Calculated properties

At the BLYP level, BaAlGeH in P3m1 (+2% biaxial strain in the (0001) plane) shows a cell volume per atom of 24.0 Å³/atom. In the lab, unstrained BaAlGeH (P3m1) shows a volume of 21.32 Å³/atom (300 K, diffraction).

According to PET-OMat-S (machine-learned potential), GaScN₂ in R-3m has a cell volume per atom of 10.7 Å³/atom.

At the LAK level, Pb₃MgS₄ in Pm-3m shows a cell volume per atom of 26.3 Å³/atom.

At the AM05 level, ZrGa2Al in Fm-3m shows a cell volume per atom of 17.5 Å³/atom.

At the PET-OMAD-S (machine-learned potential) level, ScCuO₂ in R-3m shows a cell volume per atom of 10.5 Å³/atom. When ScCuO2 (P63/mmc) is measured, the volume is 12.77 Å³/atom (50 K, diffraction).

At the DFT (PBE) level, zinc-blende AlP (under uniaxial strain of -1% in the [001] direction) shows a cell volume per atom of 20.9 Å³/atom.

According to AM05, Ga2AlN3 in P3m1 has a cell volume per atom of 11.1 Å³/atom.

At the revTPSS level, rock-salt CsF in Fm-3m shows a cell volume per atom of 28.0 Å³/atom. Measurements on CsF (Fm-3m) find a volume of 27.11 Å³/atom (diffraction).

At the DFT (PBEsol) level, K₄BrF₃ in Pm-3m shows a cell volume per atom of 24.5 Å³/atom.

At the PET-OMAD-S (machine-learned potential) level, B1 CsCl shows a cell volume per atom of 40.9 Å³/atom. When it is measured, the volume is 43.24 Å³/atom (diffraction).

At the r2SCAN meta-GGA level, B2 TiRu in Pm-3m shows a cell volume per atom of 14.4 Å³/atom. As measured, it has a volume of 14.47 Å³/atom (diffraction).

At the PET-OMAD-S (machine-learned potential) level, Sn₄Sb₃As in Pm-3m shows a cell volume per atom of 27.0 Å³/atom.

According to DFT (PBE), hexagonal NbB₂ (-1% isotropic strain within the (11-20) plane) has a cell volume per atom of 9.2 Å³/atom.

According to DFT (PBE), rock-salt SrO in Fm-3m has a cell volume per atom of 17.6 Å³/atom. When it is measured, the volume is 14.99 Å³/atom (diffraction).

According to MACE-MPA-0 (machine-learned potential), rutile-type IrO₂ (-1.2% isotropic strain within the (001) plane) has a cell volume per atom of 10.9 Å³/atom. In experiments on unstrained IrO2 (P42/mnm), the volume is 10.68 Å³/atom (diffraction).

At the r2SCAN meta-GGA level, omega-phase Ti shows a cell volume per atom of 17.0 Å³/atom. In experiments on Ti (P63/mmc), the volume is 17.66 Å³/atom (diffraction).